Simulation summary

PBEsol gives MoCo2 (P63/mmc) (remark: without LO-TO splitting) a highest zone-center phonon frequency of 420 cm-1.
r²SCAN gives ThB12 (Fm-3m) (at 5 GPa) (remark: without LO-TO splitting) a highest zone-center phonon frequency of 985 cm-1.
PET-OMAD-S (machine-learned potential) predicts that SiHfSe4 (Cmmm) (remark: without LO-TO splitting) has a highest zone-center phonon frequency of 376 cm-1.
LDA predicts that BN (P-6m2) (-3% [11-20] uniaxial strain) (remark: without LO-TO splitting) has a highest zone-center phonon frequency of 1477 cm-1. As measured, unstrained BN (hexagonal, AA' stacking, P63/mmc) has a highest zone-centre phonon of 1367 cm⁻¹ (infrared spectroscopy).
PBE gives Ba2TiSnO6 (Pmm2) ((001) in-plane biaxial strain of +1%) (remark: without LO-TO splitting) a highest zone-center phonon frequency of 627 cm-1.
SevenNet-0 (machine-learned potential) predicts that Cu4GeSiO8 (I-4) (remark: doubtful: it relaxed to a cell whose proportions differ from the given one's by over 8%; without LO-TO splitting) has a highest zone-center phonon frequency of 776 cm-1.
PET-MAD-S 1.6+D3(BJ) (machine-learned potential) predicts that ZnS (P63mc) (with the lattice vectors of ZnSe) (remark: without LO-TO splitting) has a highest zone-center phonon frequency of 282 cm-1. Measurements on unstrained ZnS (F-43m) find a highest zone-centre phonon of 277 cm⁻¹ (Raman scattering at room temperature).
PBE gives MgZnO2 (P4/mmm) ((001) in-plane biaxial strain of +2%) (remark: without LO-TO splitting) a highest zone-center phonon frequency of 508 cm-1.